Computed values

crystal & symmetry & system & theory & remark & result & measured \\
\hline
Zn$_4$Ca$_3$As$_4$ & Immm, orthorhombic & - & revPBE & - & density of states within about 0.4 eV of the Fermi energy 0.169 states/eV per atom & - \\
HgLiSi$_{12}$ & P6/mmm, hexagonal & - & DFT (PBE) & - & density of states within about 0.4 eV of the Fermi energy 0.247 states/eV per atom & - \\
MoWTi2O8 & Cm & - & DFT-LDA & - & density of states within about 0.4 eV of the Fermi energy 0.228 states/eV per atom & - \\
TiIrO4 & Pmmm & +1% uniaxial strain along [010] & DFT (PBE) & - & density of states within about 0.4 eV of the Fermi energy 0.279 states/eV per atom; ΔE vs. the undeformed cell 1.300 meV per atom; σ$_{uniaxial}$ (tensile > 0) 4.042 GPa & - \\
Ni8GeSi7 & Cm & - & BLYP & - & density of states within about 0.4 eV of the Fermi energy 0.287 states/eV per atom & - \\
Al$_9$MoTaTi & Fmm2, orthorhombic & - & DFT (PBEsol) & - & density of states within about 0.4 eV of the Fermi energy 0.267 states/eV per atom & - \\
NbTa$_2$N$_3$ & P$\bar{6}$2m, hexagonal & +3% uniaxial strain along [0001] & DFT (PBE) & - & density of states within about 0.4 eV of the Fermi energy 0.115 states/eV per atom & - \\
RuHfSr$_2$O$_6$ & P4/mcc, tetragonal & - & DFT (PBEsol) & - & density of states within about 0.4 eV of the Fermi energy 0.288 states/eV per atom; spin polarisation near the Fermi level -44.53 %; highest spin magnetic moment among all atomic sites 1.078 Bohr magnetons & - \\
HgMnTe2 & Pmmm & - & LAK & - & density of states within about 0.4 eV of the Fermi energy 0.274 states/eV per atom; highest spin magnetic moment among all atomic sites 4.334 Bohr magnetons & - \\
Nb$_2$HfSnS$_8$ & P3m1, trigonal & - & PBE+D3(BJ) & - & density of states within about 0.4 eV of the Fermi energy 0.331 states/eV per atom & - \\
Ga$_2$NAs & P3m1, trigonal & - & DFT (PBE) & - & density of states within about 0.4 eV of the Fermi energy 0.102 states/eV per atom & - \\
Ga$_8$CuY$_2$ & P4/mmm, tetragonal & - & DFT (PBEsol) & - & density of states within about 0.4 eV of the Fermi energy 0.375 states/eV per atom & - \\
Sn2Cu5Te7 & C2 & - & DFT-LDA & - & density of states within about 0.4 eV of the Fermi energy 0.276 states/eV per atom & - \\
AgAl2NbCo8 & P3m1 & - & DFT (PBEsol) & - & density of states within about 0.4 eV of the Fermi energy 1.221 states/eV per atom; spin polarisation near the Fermi level -33.45 %; highest spin magnetic moment among all atomic sites 1.304 Bohr magnetons & - \\
NaLaVO4 & I4mm & no spin & DFT (PBE) & doubtful & density of states within about 0.4 eV of the Fermi energy 0.462 states/eV per atom & - \\
Al$_2$AgCo & P4/mmm, tetragonal & no spin & WC & - & density of states within about 0.4 eV of the Fermi energy 0.471 states/eV per atom & - \\
insizwaite (platinum dibismuthide) & - & - & LAK & - & density of states within about 0.4 eV of the Fermi energy 0.372 states/eV per atom; structural energy difference relative to the P31m form -21.54 meV per atom & - \\
Ta3NbNi8 & P3m1 & +1.5% shear strain between [0001] and [1-100] & DFT (PBEsol) & - & density of states within about 0.4 eV of the Fermi energy 1.261 states/eV per atom; ΔE vs. the undeformed cell 0.741 meV per atom; shear stress σ$_s$ 1.258 GPa & - \\
Co$_7$Mo$_3$Nb$_3$ & R3m, rhombohedral & +1% uniaxial strain along [0001] & DFT (PBEsol) & - & density of states within about 0.4 eV of the Fermi energy 1.175 states/eV per atom & - \\
Al$_8$Mn$_4$Lu & I4/mmm, tetragonal & - & r2SCAN meta-GGA & - & density of states within about 0.4 eV of the Fermi energy 0.541 states/eV per atom & - \\
ReMoW$_2$Se$_8$ & Pm, monoclinic & +2.4% uniaxial strain along [100], other dimensions held & PBE+D3(BJ) & - & density of states within about 0.4 eV of the Fermi energy 0.321 states/eV per atom; ΔE vs. the undeformed cell 7.001 meV per atom; σ$_{uniaxial}$ (tensile > 0) 4.629 GPa & - \\
ordered NiGe$_{0.375}$Si$_{0.625}$ & Pm, monoclinic & - & DFT (PBE) & - & density of states within about 0.4 eV of the Fermi energy 0.280 states/eV per atom & - \\
HfTi2VO8 & Pmmm & +1.8% shear strain between [010] and [001] & DFT (PBE) & doubtful & density of states within about 0.4 eV of the Fermi energy 0.246 states/eV per atom; spin polarisation near the Fermi level 94.55 % & - \\
PtAu & P4/mmm & - & DFT (PBEsol) & doubtful & density of states within about 0.4 eV of the Fermi energy 0.813 states/eV per atom; energy relative to the R$\bar{3}$m ordering 53.41 meV per atom & - \\
MgCr4O8 & F-43m & spins ferromagnetic & LAK & - & density of states within about 0.4 eV of the Fermi energy 0.464 states/eV per atom; spin polarisation near the Fermi level 100 %; highest spin magnetic moment among all atomic sites 2.810 Bohr magnetons & - \\
Mo$_2$Ti$_5$C$_3$N$_4$ & Cm, monoclinic & +1.5% biaxial strain in the (001) plane & DFT (PBEsol) & - & density of states within about 0.4 eV of the Fermi energy 0.425 states/eV per atom; ΔE vs. the undeformed cell 7.370 meV per atom; average of the two in-plane principal stresses (tension taken as positive) 8.175 GPa & - \\
Cu$_{12}$As$_4$S$_{13}$ tennantite & - & +2% biaxial strain in the (001) plane & DFT (PBEsol) & - & density of states within about 0.4 eV of the Fermi energy 0.340 states/eV per atom; ΔE vs. the undeformed cell 2.958 meV per atom; average of the two in-plane principal stresses (tension taken as positive) 1.584 GPa & - \\
SnInAu$_9$Sb & P4mm, tetragonal & - & DFT (PBEsol) & - & density of states within about 0.4 eV of the Fermi energy 0.339 states/eV per atom & - \\
NiTi$_4$P & P4/mcc, tetragonal & -1.5% biaxial strain in the (100) plane & revPBE & - & density of states within about 0.4 eV of the Fermi energy 1.001 states/eV per atom & - \\
FeSe2 & Pa-3 & - & DFT (PBEsol) & doubtful & density of states within about 0.4 eV of the Fermi energy 0.181 states/eV per atom & - \\
WPO$_5$ & Pnma, orthorhombic & - & MS2 & doubtful & density of states within about 0.4 eV of the Fermi energy 0.370 states/eV per atom & - \\
Mn & Fmmm & at 5 GPa & DFT (PBEsol) & - & density of states within about 0.4 eV of the Fermi energy 1.700 states/eV per atom; highest spin magnetic moment among all atomic sites 1.321 Bohr magnetons & Mn (I-43m) at ambient pressure: ordered moment = 1.9 μB (for Mn) \\